{"formula": "ScGaO3", "sg": "R32", "case": "at 4 GPa", "xc": "GGA-PBE", "effective mass of electrons [m₀]": 0.44}
{"formula": "Ta5WC6", "sg": "Cmmm", "case": "-0.5% uniaxial strain along [001]", "xc": "GGA-PBE", "density of states N(E) averaged over approximately EF ± 0.4 eV [states/eV per atom]": 0.347, "σ_uniaxial (tensile > 0) [GPa]": -3.986}
{"formula": "ScLuF6", "sg": "P2/m", "xc": "GGA-PBE", "remark": "doubtful", "effective mass of electrons [m₀]": 3.32}
{"formula": "HfZr3O8", "sg": "P-4m2", "case": "-4.5% biaxial strain in the (001) plane", "xc": "AM05", "remark": "doubtful", "hole eff. mass (directional harmonic avg.) [m₀]": 1.157}
{"formula": "diamond (C)", "case": "+3.6% biaxial strain in the (001) plane", "xc": "LCBOP (force field)", "remark": "without LO-TO splitting", "highest-frequency Γ mode without LO–TO splitting [1/cm]": 1147, "expt.": "unstrained C (diamond, Fd-3m): highest zone-centre phonon = 1332 cm⁻¹ (single crystal, T2g, Raman)"}
{"formula": "CaAgP", "sg": "P-62m", "xc": "GGA-PBE", "volume [A^3/atom]": 20.2, "expt.": "volume = 19.93 Å³/atom (diffraction)"}
{"formula": "Ge3Si2C", "sg": "Cm", "case": "+1.5% shear strain between [001] and [010]", "xc": "GFN1-xTB (tight binding)", "remark": "doubtful: the cells may differ in a second way, such as a distortion that only some of them made, so their differences needn't come from the stated change", "strain energy Es [meV/atom]": 0.046}
{"formula": "Hf3Nb2N5", "sg": "R-3m", "case": "-1% uniaxial strain along [1-100]", "xc": "r²SCAN", "c lattice constant [Å]": 39.00, "density [g/cm^3]": 11.80, "average nearest-neighbour interatomic distance [Å]": 2.220, "min. Nb–1NN distance [Å]": 2.224, "maximum first-shell Nb–neighbour separation r_max [Å]": 2.235, "average lateral strain [%]": 0.294}
{"formula": "HfZrN", "sg": "Cmmm", "xc": "GGA-PBEsol", "remark": "without LO-TO splitting", "highest-frequency Γ mode without LO–TO splitting [1/cm]": 567}
{"formula": "beta-Sn-type InSb", "case": "-0.8% biaxial strain in the (001) plane", "xc": "r²SCAN", "volume [A^3/atom]": 27.2, "expt.": "unstrained InSb (F-43m): volume = 33.98 Å³/atom (diffraction)"}
{"formula": "zinc-blende GaAs", "sg": "F-43m", "case": "+2% biaxial strain in the (110) plane, other dimensions held", "xc": "GGA-PBEsol", "remark": "without LO-TO splitting", "highest-frequency Γ mode without LO–TO splitting [1/cm]": 253, "expt.": "unstrained GaAs (F-43m): highest zone-centre phonon = 269.1 cm⁻¹ (polycrystal, 295 K, micro-Raman)"}
{"formula": "Rb6AuCuO2", "sg": "P-6m2", "case": "+3.6% biaxial strain in the (0001) plane", "xc": "PBE+D4", "calculated minimum direct band gap [eV]": 0.909}
{"formula": "Au2CuSn3", "sg": "R-3c", "case": "at 4.5 GPa", "xc": "PET-MAD-S 1.6 (machine-learned potential)", "volume [A^3/atom]": 20.6}
{"formula": "TaCu", "sg": "P4/nmm", "xc": "PET-MAD-S 1.6 (machine-learned potential)", "formation energy from the elements [eV/atom]": 0.08}
{"formula": "Na2H6SnS6", "case": "isolated sheet", "xc": "PBE+D3(BJ)", "CBM depth below vacuum [eV]": 2.79}
{"formula": "Ti2Ni2GeSi", "sg": "P21/m", "case": "+0.5% biaxial strain in the (010) plane", "xc": "LDA", "strain energy Es [meV/atom]": 0.610, "mean in-plane stress σ∥ (positive = tensile) [GPa]": 1.515}